Simulation summary

Task: estimate the r2SCAN+rVV10 result for LiInTe (space group P4/nmm).
Answer: density 5.10 g/cm³, energy above competing phases 138 meV/atom and cohesive energy 2.86 eV/atom

Task: estimate the PET-OMAD, anharmonic (SCPH), on a structure that the potential relaxed and DFT didn't result for B33 ZrAl (temperature: 1200).
Answer: lowest static frequency in the superlattice at 1200 K by SCPH in a learned potential 45 cm⁻¹, static frequency of the softest mode that doubles the cell at 1200 K by SCPH in a learned potential 45 cm⁻¹, static frequency of the lowest optical mode at Γ at 1200 K by SCPH in a learned potential 122 cm⁻¹, anharmonicity σ, with zero-point motion, at 1200 K by SCPH in a learned potential 0.32, volume at 1200 K by SCPH in a learned potential 19.86 Å³ per atom and vibrational free energy at 1200 K by SCPH in a learned potential -462.1 meV per atom

Task: estimate the r2SCAN+U result for Ni8CrGe7Te8O48 (space group P312, No. 149) (remark: the magnetic order is undecided).
Answer: largest atomic moment 1.76 μB, magnetisation 0.09 T and lead of parallel spins over the best other order -8 meV per magnetic atom

Q: What does r²SCAN give for VCrP(210) surface (space group Pnma, No. 62)?
A: The adsorption energy of N by r2SCAN is -1.89 eV.

Q: What does r²SCAN give for Bi2Mg16Cd7Te23(100) surface (space group P1, No. 1)?
A: The surface energy is 0.32 J/m².

Q: What does r²SCAN give for Zr16InC8Te7 (space group P-6m2, No. 187)?
A: The bulk modulus is 139 GPa.

Q: What does HSE give for Ca3MgTi2O8 (space group P2_1/c, No. 14)?
A: The calculated least direct gap is 6.14 eV.

Q: What does DD-r2SCANH with spin-orbit coupling give for Tl2GeO3 (space group P2_1/c, No. 14)?
A: The calculated band gap is 3.88 eV.

Task: estimate the r²SCAN result for Ga2Ir3Se4 (space group P21/c).
Answer: volume 18.3 Å³ per atom

Task: estimate the r2SCAN+rVV10 result for CoTaTe2 (space group Pmna, No. 53).
Answer: volume 22.6 Å³ per atom
In the lab, CoTaTe2 (P21/c) shows a volume of 22.21 Å³/atom (298 K, diffraction).

Task: estimate the r²SCAN result for KZr2O2N (space group R-3m, No. 166).
Answer: density 5.51 g/cm³, energy above competing phases 112 meV/atom, cohesive energy 6.19 eV/atom and states at Fermi level 0.33 per eV per atom

Task: estimate the r²SCAN result for YAg8Al4(101) surface (space group I4/mmm, No. 139).
Answer: surface energy 1.15 J/m²

Q: What does r²SCAN give for a v_Mg (q = 0) center in Mg2Pd6B (space group Fm-3m, No. 225)?
A: The change of the net moment by a vacancy is 0.00 μB.

Q: What does r²SCAN give for BaTa4O11 (space group P6_322, No. 182)?
A: The energy of formation is -3.19 eV per atom.

Q: What does r2SCAN+rVV10 give for Tl8Al4Si2Te3S11 (space group P1, No. 1)?
A: The volume is 27.5 Å³ per atom.

Task: estimate the r²SCAN result for SrYScO4 (space group Pnma).
Answer: volume 13.6 Å³ per atom

Q: What does r²SCAN give for La3In2Al3O12 (space group Ia-3d, No. 230)?
A: The volume is 13.2 Å³ per atom.

Q: What does HSE give for AlGeTe (space group R-3m, No. 166)?
A: The calculated band gap is 1.24 eV.

Q: What does r²SCAN give for Cu3AuO4 (space group P-6m2, No. 187)?
A: The density is 8.37 g/cm³, the energy above competing phases is 63 meV/atom, the cohesive energy is 3.87 eV/atom and the states at Fermi level is 0.18 per eV per atom.

Task: estimate the a calculation of effective masses (r2SCAN on HSE06's structure, without spin-orbit coupling) result for Zn2GaO2N (space group Cmc2_1, No. 36).
Answer: holes' distance to the next band at their edge 0.01 eV

Task: estimate the r²SCAN result for Hf2Ni2InSb (space group I-42d).
Answer: net moment 0.00 μB per atom

Task: estimate the the study of a defect in HSE06 (with r2SCAN+rVV10's lattice and size correction) result for a v_S center in ScSBr (space group Pmmn, No. 59).
Answer: defect's donor level by HSE06, below the conduction-band bottom 0.61 eV and distance of the S vacancy's deepest level from a band edge, by HSE06 1.11 eV

Q: What does r2SCANh give for K2Ni(CN)4 (space group P21/c)?
A: The net moment is 0.00 μB per atom.

Q: What does r2SCAN+rVV10 give for Hf10PdZn3Pb2 (space group Amm2, No. 38)?
A: The mean surface energy of the equilibrium shape is 0.69 J/m², the share of the equilibrium shape on its main form of face is 76 %, the flatness of the equilibrium shape is 5.86, the elongation of the equilibrium shape is 1, the sphericity of the equilibrium shape is 0.57 and the formation energy of a 5 nm particle is -0.030 eV per atom.

Q: What does r²SCAN give for Dy2Mo3O12 (space group P-42_1m, No. 113)?
A: The volume is 16.8 Å³ per atom.

Q: What does G0W0 with spin-orbit coupling give for HfZr3Sn4O12 (space group P1, No. 1)?
A: The calculated band gap is 3.47 eV.

Task: estimate the HSE result for Mg9Hg8Br18 (space group P-3m1, No. 164).
Answer: calculated band gap 2.85 eV

Task: estimate the r²SCAN result for Ti11H4 (space group R-3m, No. 166) (nonmagnetic calculation).
Answer: volume 13.3 Å³ per atom

Task: estimate the HSE result for NaSrLaW3O12 (space group I-4, No. 82).
Answer: energy of formation -2.58 eV per atom

Task: estimate the r²SCAN result for the (111) surface of Zr3Al (space group Pm-3n).
Answer: surface energy 1.75 J/m²

Task: estimate the band alignment in G0W0 (on r2SCAN's bands) result for V2W2MoO14(001) surface (space group Pmmn, No. 59) (remark: the crystal distorts in a learned potential).
Answer: ionisation energy by G0W0 8.71 eV and electron affinity by G0W0 at the most stable face 6.87 eV

Task: estimate the r²SCAN result for TiNb4S4 (space group R-3m).
Answer: density 6.39 g/cm³, energy above competing phases 81 meV/atom, cohesive energy 5.76 eV/atom and states at Fermi level 0.68 per eV per atom